Simulation summary

formula, symmetry, theory, remark, result, measured
Y2O2(CO3), Cmcm, r²SCAN, -, calculated electronic band gap 4.83 eV, -
ScGa3N4, Pmn21, HSE06, -, calculated min. direct gap 3.79 eV, -
Zr3Sn8O22, P-1, r²SCAN, -, net magnetic moment μ 0.00 μB/atom, -
"Si: silicon with 1 F and 2 Si added, structure 61b286", -, PBEsol, -, E − E_initial -0.88 eV, -
BaMg2Pt, Cmcm, r2SCAN+rVV10, -, net magnetic moment μ 0.00 μB/atom, -
ZnMo6S8, P1, "a learned potential, on a structure that the potential relaxed and DFT didn't", -, "MLIP-relaxed volume (no DFT relaxation) 17.76 A^3/atom; E_f (MLIP energy and geometry, not DFT-relaxed) -0.753 eV atom⁻¹; ML-potential decomposition energy (negative if stable, structure relaxed by the potential and not by DFT) 45 meV/atom", -
InP with 1.5×10¹⁴ cm⁻³ C at +0.6% strain, -, effective-mass theory with HSE06 parameters and dopant level, the next with an even envelope, separation from the next energy level 27.3 meV, -
LaEuRu6B4, Pmmm, r²SCAN, -, V/N 13.4 A^3/atom, -
TmNi4In, F-43m, r²SCAN, -, V/N 13.9 A^3/atom, volume = 14.25 Å³/atom (diffraction)
RaIr2, P6/mmm, GGA-PBE, -, V/N 27.3 A^3/atom, -
RaNiSi, P4/nmm, r²SCAN, -, V/N 28.6 A^3/atom, -
Cs3Er2Cl9 (01-12), R-3c, r2SCAN+rVV10, -, CO adsorption energy E_ads from the exchange-correlation functional used in this trial -0.21 eV, -